DFT results

According to DFT (PBEsol), Hg₂Zn₃S₂Te₃ in R3m, No. 160 (+3% shear strain between [1-100] and [11-20]) (remark: doubtful: differences from other cells or methods may come from unequal k-meshes, smearings or other settings; without LO-TO splitting) has a highest phonon wavenumber at q = 0 (without LO–TO splitting) of 308 cm^-1.
At the DFT (PBEsol) level, W4GaC2As in P-6m2 (remark: without LO-TO splitting) shows a highest phonon wavenumber at q = 0 (without LO–TO splitting) of 647 cm^-1.
At the hybrid DFT (HSE06) level, Ti₆InSi in P6̄m2, No. 187 (remark: without LO-TO splitting) shows a highest phonon wavenumber at q = 0 (without LO–TO splitting) of 299 cm^-1.
At the DFT (PBEsol) level, Pt₆AuBi in Fm3̄m, No. 225 (remark: without LO-TO splitting) shows a highest phonon wavenumber at q = 0 (without LO–TO splitting) of 171 cm^-1.
At the hybrid DFT (HSE06) level, Au₂HgCl₂Br₂ in C2, No. 5 (on the lattice of Ag2HgCl2Br2) (remark: without LO-TO splitting) shows a highest phonon wavenumber at q = 0 (without LO–TO splitting) of 303 cm^-1.
At the DFT (r2SCAN) level, Ga₃Al₂P₃Sb₂ in Imm2, No. 44 (-1% biaxial strain in the (001) plane) (remark: without LO-TO splitting) shows a highest phonon wavenumber at q = 0 (without LO–TO splitting) of 423 cm^-1.
According to r²SCAN+D3(BJ), Mo2ReSSe5 in Cm (-1.6% biaxial strain in the (001) plane) (remark: without LO-TO splitting) has a highest phonon wavenumber at q = 0 (without LO–TO splitting) of 391 cm^-1.
At the hybrid DFT (HSE06) level, CaRu₂SiGe in I4mm, No. 107 (remark: without LO-TO splitting) shows a highest phonon wavenumber at q = 0 (without LO–TO splitting) of 401 cm^-1.
According to hybrid DFT (HSE06), SnPb₂CGe₂ in I4̄m2, No. 119 (remark: without LO-TO splitting) has a highest phonon wavenumber at q = 0 (without LO–TO splitting) of 434 cm^-1.
According to hybrid DFT (HSE06), gallium monoarsenide in P4₂/mnm, No. 136 (+1.2% biaxial strain in the (001) plane) (remark: without LO-TO splitting) has a highest phonon wavenumber at q = 0 (without LO–TO splitting) of 278 cm^-1. In the lab, unstrained GaAs (F-43m) shows a highest zone-centre phonon of 269.1 cm⁻¹ (polycrystal, 295 K, micro-Raman).
At the DFT (PBEsol) level, Hg₂SnGeP₄ in I4̄, No. 82 (remark: without LO-TO splitting) shows a highest phonon wavenumber at q = 0 (without LO–TO splitting) of 358 cm^-1.
At the GFN1-xTB (tight binding) level, Al₃P₂As in P6₃mc, No. 186 (remark: without LO-TO splitting) shows a highest phonon wavenumber at q = 0 (without LO–TO splitting) of 434 cm^-1.
At the HSE06+D3(BJ) level, skippenite (Bi₂Se₂Te) in R3̄m, No. 166 (+3.6% shear strain between [1-100] and [11-20]) (remark: without LO-TO splitting) shows a highest phonon wavenumber at q = 0 (without LO–TO splitting) of 181 cm^-1. In experiments on unstrained Bi2Se2Te (rhombohedral tetradymite-type, R-3m), the highest zone-centre phonon is 159 cm⁻¹ (300 K, polarised micro-Raman).
At the hybrid DFT (HSE06) level, TaWIr₆ in P6̄m2, No. 187 (remark: without LO-TO splitting) shows a highest phonon wavenumber at q = 0 (without LO–TO splitting) of 212 cm^-1.
At the PET-OMat-S (machine-learned potential) level, Mg2ZrIn in P4/mmm (remark: without LO-TO splitting) shows a highest phonon wavenumber at q = 0 (without LO–TO splitting) of 262 cm^-1.
At the DFT (r2SCAN) level, ordered Si₀.₁₂₅Ge₀.₈₇₅ in P4̄m2, No. 115 (at 8 GPa) (remark: without LO-TO splitting) shows a highest phonon wavenumber at q = 0 (without LO–TO splitting) of 435 cm^-1.